Ir₃Al₄ in R-3m by PET-MAD-S 1.6 (machine-learned potential) → cell volume per atom 14.8 Å^3/atom
MgYAu₂ in P4/mmm by HSE12s → cell volume per atom 20.7 Å^3/atom
YIn2GaAl3N7 in Cm by HSE → cell volume per atom 12.8 Å^3/atom
Ca3Pd2Au in Cmmm by r²SCAN → cell volume per atom 22.2 Å^3/atom
Pd₂AsTe in P2₁/c by GGA-PBEsol → cell volume per atom 19.0 Å^3/atom
CdZn₅Se₄S₂ in P31m by Stillinger-Weber (force field) → cell volume per atom 22.6 Å^3/atom
RhAg₂Zn₃ in P4/mmm by r2SCAN+SOC → cell volume per atom 14.8 Å^3/atom
ordered In₀.₅Al₀.₅Te in R3m by PET-OMAD-S (machine-learned potential) → cell volume per atom 27.3 Å^3/atom
Mg4TeS3 in Amm2 by r²SCAN → cell volume per atom 26.0 Å^3/atom
alpha-WO₃ in P4/nmm by vdW-DF3-opt1 → cell volume per atom 14.0 Å^3/atom; vs observed: volume 13.83 Å³/atom (diffraction)
BaSrGa6In2 in P4mm by PET-OMat-S (machine-learned potential) → cell volume per atom 24.8 Å^3/atom
Ag₂AuVTe₄ in P-42m by r²SCAN → cell volume per atom 32.0 Å^3/atom
CuRe₂Co₃Si₃ in Amm2 by r²SCAN → cell volume per atom 11.9 Å^3/atom
Sc₄Au₃Cu in P4/mmm by GGA-PBEsol → cell volume per atom 18.3 Å^3/atom
Ti₃MoZn₂ in Cmmm by r2SCAN+SOC → cell volume per atom 15.5 Å^3/atom
Na₂ZnTiSSe₃ in Cm by HSE → cell volume per atom 24.5 Å^3/atom